Calculated properties

CaGaAsO (space group P63mc), +1.5% shear strain between [0001] and [1-100]; HSE06; average nearest-neighbor distance 2.126 Å; shortest center-to-vertex distance in the Ga coordination polyhedron 1.867 Å; first-shell Ga bond distance (max.) 1.867 Å
monoclinic MgGeO3 (space group P21/m), uniaxial [010] strain of +3%; HSE06+D3; first-shell Ge bond distance (max.) 1.792 Å; mean transverse normal strain -0.470 %
tetragonal GaNiCo2 (space group P4/mmm); MACE-MPA-0 (machine-learned potential) (remark: without LO-TO splitting); highest-frequency Γ mode without LO–TO splitting 233 cm^-1
cubic CoCr3 (space group Pm-3n), uniaxial [001] strain of -1.6%; PBEsol; electronic density of states near the Fermi level (within about 0.2 eV) 1.450 states/eV per atom; spin polarization near the Fermi level -8.52 %; maximum site-projected spin moment 0.645 Bohr magnetons; E_MCA (positive: easy axis, negative: easy plane) 0.007 meV atom⁻¹; MAE per unit volume (positive for easy-axis anisotropy) 0.097 MJ/m³; local orbital moment on the most magnetic species 0.034 Bohr magnetons
orthorhombic SnVO4 (space group Pmc21); r2SCAN+rVV10; volume per atom 11.8 A^3/atom
CsCl-type MoTa; r²SCAN (remark: without LO-TO splitting); highest-frequency Γ mode without LO–TO splitting 228 cm^-1
C6H2Br4 (space group P21/c); LDA (remark: doubtful); orientationally averaged effective hole mass (harmonic average) 2.609 mₑ
UAgGa (space group P63/mmc); SevenNet-0 (machine-learned potential); c44 26.72 GPa; VRH Poisson's ratio 0.320; polycrystalline longitudinal sound velocity 2.983 km/s; transverse elastic wave velocity in the polycrystal 1.534 km/s; Debye temperature derived from elastic moduli 188.9 K
tetragonal Sn2CoNiLa (space group P4/nmm); LDA (remark: doubtful: it includes the strain energy of another functional's geometry); ΔHf -0.49 eV/atom
monoclinic Ni2Ir2Ge3Si (space group Pm); PBEsol; volume per atom 14.2 A^3/atom
orthorhombic Al2In2NAs3 (space group Amm2); PBEsol; volume per atom 21.6 A^3/atom
tetragonal LaSbS (space group P4/nmm); PBEsol; reflectance at 589 nm 34.16 %; n at 193 nm 1.594; extinction coefficient at 193 nm 2.385
Y6IrSe12 (space group R-3); PBEsol; ΔHf -1.40 eV/atom
NbOBr2 (space group C2/m); HSE06+D3; theoretical band gap 1.64 eV
orthorhombic Ni3CoPt4Mn (space group Imm2), (001) in-plane biaxial strain of +3%; MACE-MPA-0 (machine-learned potential); E_strain 25.04 meV atom⁻¹; mean in-plane stress (negative in compression) 9.572 GPa
orthorhombic NiZn7Pt (space group Fmm2); r²SCAN; volume per atom 13.5 A^3/atom
hexagonal Al2Cu3Ti (space group P63/mmc); r²SCAN; cell parameter a 4.103 Å; c 11.10 Å; crystallographic density Dx 6.002 g cm⁻³; average nearest-neighbor distance 2.491 Å
monoclinic Mo7W5 (space group P2/m), under biaxial strain of +2% in the (001) plane, other dimensions fixed; r²SCAN; theoretical band gap 0.00 eV
rhombohedral Rh5AgNi (space group R3m); r²SCAN; magnetic moment 0.17 Bohr magnetons per atom
Sc6WO12 (space group R-3), at 1.5 GPa; r²SCAN; volume per atom 11.3 A^3/atom; vs expt.: Sc6WO12 (R-3) at ambient pressure: volume = 11.66 Å³/atom (diffraction)
Ti3Cu2Al4 (space group C2/m); HSE06 (remark: doubtful: it includes the strain energy of another functional's geometry); ΔHf -0.37 eV/atom
C38H22 (space group P21/c); r2SCAN+D3(BJ); volume per atom 10.2 A^3/atom; vs expt.: volume = 10.64 Å³/atom (173 K, diffraction)
orthorhombic VTaIn6O8 (space group Pmm2), (001) in-plane biaxial strain of -0.8%; HSE06; cell parameter a 5.878 Å; cell length b 7.816 Å; c 6.898 Å; crystallographic density Dx 5.495 g cm⁻³; average nearest-neighbor distance 2.007 Å; shortest center-to-vertex distance in the Ta coordination polyhedron 1.842 Å
monoclinic MgNa4Si2Se6 (space group C2); PBEsol; volume per atom 23.2 A^3/atom
orthorhombic NiPdCo (space group Imm2); PBEsol+DMFT; largest persistent d-electron local moment in the paramagnet 1.613 Bohr magnetons; largest instantaneous d-shell moment m_inst 1.877 Bohr magnetons; effective mass enhancement 4.348
Bi2Te3-type In2Te3 (space group R-3m), +1.5% uniaxial strain along [11-20]; r2SCAN+D3(BJ); electronic density of states near the Fermi level (within about 0.2 eV) 0.223 states/eV per atom; E_strain 1.256 meV atom⁻¹; σ (uniaxial, tension positive) 0.871 GPa
RhCo3Ni2Ga6 (space group I4/mmm); MACE-MPA-0 (machine-learned potential); volume per atom 12.5 A^3/atom
cubic Ni3MnS4 (space group P-43m); LDA; ΔHf -0.67 eV/atom
C7H5NS5 (space group P-1), -1.5% uniaxial strain along [100]; HISS; theoretical band gap 1.93 eV
cubic InPtLi2 (space group F-43m); vdW-DF-cx; ΔHf -0.51 eV/atom
monoclinic PtZr3S2Se6 (space group P2/m); HSE06+D3; theoretical lowest direct band-gap energy E_dir 0.794 eV
Ba2SeH2 (space group I4/mmm), -0.8% uniaxial strain along [100]; WC (remark: doubtful); orientationally averaged effective hole mass (harmonic average) 2.148 mₑ